DFT results

compound; space group; method; remark; volume [Å³/atom]; lab value
tetragonal LiSrSb; P4/nmm; DFT-r2SCAN; -; 28; LiSrSb (Pnma): volume 27.29 Å³/atom (diffraction)
Mn2Rh3Sb; P-3m1; MACE-MPA-0 (machine-learned potential); -; 15; -
monoclinic Ag₈AlGa₅; Pm; DFT-PBEsol; -; 17; -
orthorhombic Hf₂Zr₄FeSn₂; Amm2; DFT-HSE06; -; 21; -
tetragonal TiMoCo₃Pt₃; P4̄m2; MACE-MPA-0 (machine-learned potential); -; 14; -
MgSn2Pb2Se5; Cm; DFT-PBEsol; -; 26; -
orthorhombic Ni₆Cu₅Al; Immm; DFT-PBEsol; -; 11; -
tetragonal Sc₆Pd₄CuAg; I4/mmm; DFT-PBEsol; -; 18; -
orthorhombic Rb₂Co₂NiS₄; Fmmm; SevenNet-l3i5 (machine-learned potential); doubtful: it relaxed to a cell whose proportions differ from the given one's by over 8%; 24; -
orthorhombic Hf₂RePt; Cmmm; DFT-r2SCAN; -; 18; -
orthorhombic V₁₁Mo; Immm; DFT-r2SCAN; -; 13; -
monoclinic LiCa₂NTe; C2/m; DFT-HSE06; -; 20; -
trigonal MgMn₂O₈; P3̄m1; PET-OMat-S+D3(BJ) (machine-learned potential); -; 14; -
hexagonal SrNiO3; P63/mmc; TM; -; 12; -
orthorhombic CoAg₂Al₂; Fmmm; DFT-r2SCAN; -; 16; -
trigonal Co₂Al₃; P3̄m1; DFT-r2SCAN; -; 13; -
Ag2Au6Al; Immm; DFT-HSE06; -; 17; -
monoclinic Mn₂Pd₃Au₆; C2/m; DFT-PBEsol; -; 16; -
monoclinic ZrICl; C2/m; PET-OMAD-S+D3(BJ) (machine-learned potential); -; 24; -
hexagonal SrS; P6₃/mmc; DFT-r2SCAN; -; 28; SrS (Fm-3m): volume 27.27 Å³/atom (diffraction)
monoclinic La₃YLu₄O₁₂; Pm; DFT-PBEsol; -; 14; -
monoclinic Zn₄SnPbGe₂As₈; C2; DFT-r2SCAN; -; 24; -
monoclinic Zr₂Nb₂C₃; C2/m; PET-OMAD-S (machine-learned potential); -; 13; -
BaPb2SrO4; Cmmm; DFT-HSE06; -; 18; -
orthorhombic CrSbS₃; Pnma; DFT-PBEsol; -; 19; -
monoclinic NbTeI₃; P2/c; rev-vdW-DF2; -; 35; -
Co8PdPtNi4; Pm; DFT-r2SCAN; -; 12; -
orthorhombic Cd₅SeTe₄; Imm2; DFT-PBEsol; -; 33; -
orthorhombic Mg₂CdZn₂Se₅; Imm2; DFT-r2SCAN; -; 25; -
hexagonal TaW₂; P6₃/mmc; DFT-HSE06; -; 17; -
triclinic La₃Ni₂Au₂; P1̄; MACE-MPA-0 (machine-learned potential); -; 24; -
Cu2Al2STe3; C2; MACE-MPA-0 (machine-learned potential); -; 26; -